First-principles data

PET-OMat-S (machine-learned potential) gives Bi2GaTl (No. 123) an average volume per atom of 29.6 Å³ per atom.
In the lab, MgTe (P63mc) shows a volume of 33.00 Å³/atom (diffraction). DFT (PBE) predicts that MgTe (P6422) has an average volume per atom of 30.4 Å³ per atom.
DFT (PBEsol) predicts that V3Al3N8 (No. 6) has an average volume per atom of 11.7 Å³ per atom.
GFN1-xTB (tight binding) gives GaAlP2 (R3m) (at 6 GPa) an average volume per atom of 20.4 Å³ per atom.
DFT (PBEsol) gives ordered PdGe0.25Si0.75 (No. 6) an average volume per atom of 14.9 Å³ per atom.
DFT (PBEsol) predicts that PdO2 (No. 225) has an average volume per atom of 10.0 Å³ per atom.
PET-OMat-S (machine-learned potential) predicts that TaMoCo6 (P-6m2) has an average volume per atom of 11.7 Å³ per atom.
PET-MAD-S 1.6 (machine-learned potential) predicts that AlInZn3O6 (No. 160) has an average volume per atom of 11.4 Å³ per atom.
When ZrSiO4 (I41/amd) is measured, the volume is 10.86 Å³/atom (diffraction). MACE-MPA-0+D3(BJ) (machine-learned potential) gives ZrSiO4 (I41md) an average volume per atom of 10.5 Å³ per atom.
WC gives ordered Ta0.5Nb0.5P (No. 44) (+1% (010) biaxial strain) an average volume per atom of 15.8 Å³ per atom.
PBE+D3(BJ) predicts that MgSn2CdO4 (No. 25) (at a pressure of 6 GPa) has an average volume per atom of 14.6 Å³ per atom.
DFT (PBE) gives Cu4SrCTe (No. 160) an average volume per atom of 17.1 Å³ per atom.